- NbNa$_2$SbO$_6$ [R$\bar{3}$, rhombohedral]: HSE computed band gap 4.94 eV
- ThLuGe$_2$ [Cmcm, orthorhombic]: r²SCAN computed band gap 0.00 eV
- Cu14Hg6CdIn13BS35 [P1]: r²SCANh computed band gap 0.76 eV
- Cd$_2$HgSe$_3$ [Cc, monoclinic]: HSE computed band gap 0.93 eV
- AlMnLa$_3$S$_7$ [P6$_3$, hexagonal]: HSE computed band gap 3.00 eV
- ordered BeTe$_{0.5}$Se$_{0.5}$ [Pna2$_1$, orthorhombic]: r²SCAN computed band gap 3.10 eV
- BiTa8V7O40 [Cm]: r²SCANh computed band gap 2.78 eV
- double perovskite MoNiBa$_2$O$_6$ [Fm$\bar{3}$m, cubic]: r²SCAN computed band gap 2.30 eV
- In$_{17}$Cu$_5$Se$_{28}$ [P1, triclinic]: HSE computed band gap 0.30 eV
- Hf$_6$Y$_5$La$_2$N$_{15}$ [Cm, monoclinic]: TASK computed band gap 0.39 eV
- delafossite ScCuO$_2$ [R$\bar{3}$m, rhombohedral]: HSEsol computed band gap 3.56 eV; vs experiment: optical gap 3.88 eV (3-layer polytype, powder, UV-vis absorption spectra)
- MgBe2F6 [C2]: HSE computed band gap 9.75 eV
- Li5PbGa3F18 [P321]: HSE computed band gap 4.34 eV
- Hf$_3$N$_4$ [Pnma, orthorhombic]: r²SCAN computed band gap 0.60 eV; vs experiment: Hf3N4 (cubic (c-Hf3N4), I-43d): band gap 1.8 eV
- ZnBe2S3 [Cmc21], start: r²SCAN: GW (G₀W₀@r²SCAN) computed band gap 5.41 eV
- SbSe$_2$ [Cmc2$_1$, orthorhombic]: G0W0 with spin-orbit coupling computed band gap 1.19 eV
- Na10SnW3S16 [I-4]: HSE computed band gap 2.26 eV
- HgCuSiPS$_2$ [C222$_1$, orthorhombic]: HSE computed band gap 1.85 eV
- CaAs$_2$O$_6$ [P$\bar{3}$1m, trigonal]: HSEsol computed band gap 6.03 eV
- Pb$_4$TeBr$_6$ [Imm2, orthorhombic]: G0W0 with spin-orbit coupling computed band gap 1.89 eV
- Cu$_{21}$Mn$_3$Si$_3$O$_{32}$P$_5$ [P1, triclinic]: HSE computed band gap 1.75 eV
- Sn$_2$ZrHf$_2$N$_2$ [P6$_3$/mmc, hexagonal]: r²SCAN computed band gap 0.00 eV
- NiVB$_3$ [I4$_1$/amd, tetragonal]: r²SCAN computed band gap 0.00 eV
- ordered ZnTe$_{0.25}$Se$_{0.5}$S$_{0.25}$ [I$\bar{4}$2m, tetragonal]: HSE computed band gap 2.33 eV
- SnZnLi$_2$S$_3$ [R3m, rhombohedral]: r²SCAN computed band gap 1.63 eV
- In$_4$Y$_2$O$_9$ [P$\bar{3}$c1, trigonal]: HSE computed band gap 3.83 eV
- Al$_2$BeC$_2$ [I$\bar{4}$2d, tetragonal]: HSE06 with spin-orbit coupling computed band gap 1.40 eV
- Ga3BN4 [Cc]: HSE computed band gap 3.58 eV
- MgLiTeBr [Pca2$_1$, orthorhombic]: r²SCAN+rVV10 computed band gap 3.40 eV
- CrNb$_{14}$B$_{30}$ [P6/mmm, hexagonal]: r²SCAN computed band gap 0.00 eV
- Ta$_3$Zn$_4$Sr$_8$SbO$_{20}$F$_4$ [P$\bar{1}$, triclinic]: HSE computed band gap 4.88 eV
- Rb3Li3Zn3TeS5 [Imm2]: DD-r²SCANH with spin-orbit coupling computed band gap 3.14 eV